Calculated properties

Compound & Space group & Functional & Result & experimental value \\
\hline
CaTa2O4 & Pmm2 & HSE06 & theoretical minimum vertical gap between the valence and conduction bands 2.63 eV; theoretical SOC-corrected band gap 2.05 eV & - \\
Ge2Si & #138 & HSE06 & theoretical minimum vertical gap between the valence and conduction bands 2.05 eV; theoretical SOC-corrected band gap 1.26 eV & - \\
chalcopyrite CuInSe2 & #122 & HSE06 & theoretical minimum vertical gap between the valence and conduction bands 0.78 eV; theoretical SOC-corrected band gap 0.69 eV & band gap = 1.02 eV (chalcopyrite, approximate), band gap = 1.04 eV (298 K) \\
Na2Sn(OH)6 & R-3 & HSE06 & theoretical minimum vertical gap between the valence and conduction bands 5.57 eV; theoretical SOC-corrected band gap 5.40 eV & - \\
LiInAlSbN4 & #7 & r2SCAN+rVV10 & theoretical minimum vertical gap between the valence and conduction bands 2.00 eV & - \\
LiRhGeO4 & P4122 & HSE06 & theoretical minimum vertical gap between the valence and conduction bands 4.18 eV; mass density 5.70 g/cm3; formation energy ΔE_cp relative to the most competing phases -87 meV/atom & LiRhGeO4 (spinel): density = 5.55 g/cm³ (X-ray density) \\
monoclinic Cd(OH)2 & - & HSE06 & theoretical minimum vertical gap between the valence and conduction bands 3.54 eV; theoretical SOC-corrected band gap 3.42 eV & Cd(OH)2 (P-3m1): band gap = 4.45 eV (nanostructure, 40 nm, optical absorption) \\
Bi2MgO6 & #162 & r2SCAN & theoretical minimum vertical gap between the valence and conduction bands 0.91 eV & Bi2MgO6 (P42/mnm): optical gap = 1.61 eV (diffuse reflectance) \\
MgCdSi2As4 & #82 & HSE06 & theoretical minimum vertical gap between the valence and conduction bands 1.91 eV; theoretical SOC-corrected band gap 1.83 eV; mass density 4.32 g/cm3; formation energy ΔE_cp relative to the most competing phases -2 meV/atom & - \\
SrZnO2 & #62 & HSEsol & theoretical minimum vertical gap between the valence and conduction bands 3.92 eV; theoretical SOC-corrected band gap 3.91 eV; mass density 5.76 g/cm3; formation energy ΔE_cp relative to the most competing phases -10 meV/atom & SrZnO2 (Pnma): band gap = 3.95 eV (nanostructure, optical absorption edge) \\
Li2Ba3(O2)4 & #15 & HSE06 & theoretical minimum vertical gap between the valence and conduction bands 4.08 eV; mass density 4.92 g/cm3 & - \\
SiTeO4 & #11 & HSE06 & theoretical minimum vertical gap between the valence and conduction bands 5.78 eV; theoretical SOC-corrected band gap 5.26 eV & - \\
Na2GeO3 & #36 & HSE06 & theoretical minimum vertical gap between the valence and conduction bands 5.16 eV & - \\
Rb2CaSnO4 & #58 & HSE06 & theoretical minimum vertical gap between the valence and conduction bands 3.98 eV & - \\
SrLa2Al2TiO9 & #158 & HSE06 & theoretical minimum vertical gap between the valence and conduction bands 4.81 eV; theoretical SOC-corrected band gap 4.73 eV & - \\
Ca4Sn9Te13 & #87 & HSE06 & theoretical minimum vertical gap between the valence and conduction bands 1.00 eV; theoretical SOC-corrected band gap 0.86 eV & - \\